DFT results

Ge$_2$SiC in P$\bar{6}$m2 by r²SCAN+D3(BJ) → volume 22 Å^3/atom
Sc$_2$CrRh$_5$B$_2$ in P4/mbm by DFT-PBE → volume 13 Å^3/atom; vs measured: volume 13.33 Å³/atom (diffraction)
HfTiSi2C4 in P3m1, +1.5% biaxial strain in the (0001) plane by PET-OMAD-S (machine-learned potential) → volume 13 Å^3/atom
Mo$_2$S$_3$Te in P3m1 by PBE+D3(BJ) → volume 19 Å^3/atom
MgCdF$_4$ in Cmmm, +3% biaxial strain in the (010) plane by PET-OMAD-S (machine-learned potential) → volume 14 Å^3/atom
Sr$_2$AgGaO$_4$ in P4/mmm by MACE-MPA-0 (machine-learned potential) → volume 16 Å^3/atom
RuCoSi$_4$ in R$\bar{3}$m, at 6 GPa by DFT-PBE → volume 14 Å^3/atom
Cs$_2$SiF$_6$ in Fm$\bar{3}$m by r²SCAN+D3(BJ)-ATM → volume 19 Å^3/atom; vs measured: volume 19.52 Å³/atom (diffraction)
Au by EAM (force field) → volume 17 Å^3/atom; vs measured: volume 16.88 Å³/atom (293 K, diffraction)
BaSrTiSnO6 in I-4 by rigid-ion Morse (force field) (remark: doubtful) → volume 13 Å^3/atom
MnFe2Al in R-3m, -1% biaxial strain in the (11-20) plane by DFT (LDA) → volume 10 Å^3/atom
Sn$_3$SiGe$_4$ in P3m1, -1.2% biaxial strain in the (11-20) plane by optB88-vdW → volume 28 Å^3/atom
AuScO$_2$ in P4mm by PBE+D3(BJ) → volume 14 Å^3/atom
Sn$_3$Si$_5$ in P$\bar{4}$3m by DFT (LDA) → volume 25 Å^3/atom
Ba8Bi4OH2 in I4/mmm by PBE+D3(BJ) → volume 36 Å^3/atom
MoV in Cmmm by MACE-MPA-0 (machine-learned potential) → volume 15 Å^3/atom
ZnAu$_2$PbSn$_2$ in R3m by DFT-r2SCAN → volume 24 Å^3/atom
Bi$_3$V$_3$N$_8$ in Pm, -1.2% uniaxial strain along [100] by DFT-PBE → volume 17 Å^3/atom
ScTaInC in P6$_3$mc, -1.6% biaxial strain in the (0001) plane by DFT-PBEsol → volume 16 Å^3/atom
PtBi2 in P31m, -2% biaxial strain in the (0001) plane by PET-MAD-S 1.6 (machine-learned potential) → volume 26 Å^3/atom; vs measured: unstrained PtBi2 (Pa-3): volume 25.09 Å³/atom (diffraction)
HgSiNP in P3m1 by DFT-PBE → volume 18 Å^3/atom
Ti3NbO8 in P2/m by SevenNet-l3i5 (machine-learned potential) → volume 11 Å^3/atom
Pb$_3$SnHf$_2$O$_9$ in P4/mmm by MACE-MPA-0 (machine-learned potential) → volume 14 Å^3/atom
MgTiO$_3$ in P4mm by MACE-MPA-0+D3(BJ) (machine-learned potential) → volume 13 Å^3/atom; vs measured: MgTiO3 (R-3): volume 10.26 Å³/atom (diffraction)
CuCo$_2$AuSn$_2$ in P$\bar{3}$m1 by DFT-PBE → volume 15 Å^3/atom
B2 NiAl by DFT-PBE → volume 12 Å^3/atom; vs measured: volume 11.96 Å³/atom (diffraction)
Ga$_2$NP in Amm2 by PBE+D3(BJ) → volume 16 Å^3/atom
ReW$_2$O$_9$ in P$\bar{3}$m1, -1% uniaxial strain along [11-20] by DFT (LDA) → volume 13 Å^3/atom
wurtzite MgSe in P6$_3$mc, +1.5% biaxial strain in the (11-20) plane by DFT-PBEsol → volume 27 Å^3/atom
CsCl-type RuSi in Pm-3m by revPBE → volume 13 Å^3/atom
LiCrTiO4 in Imma, +0.8% biaxial strain in the (010) plane by DFT-PBEsol → volume 10 Å^3/atom
beta-MnO2 in P42/mnm by SevenNet-l3i5 (machine-learned potential) (remark: not the ground state) → volume 10 Å^3/atom; vs measured: volume 9.26 Å³/atom (diffraction)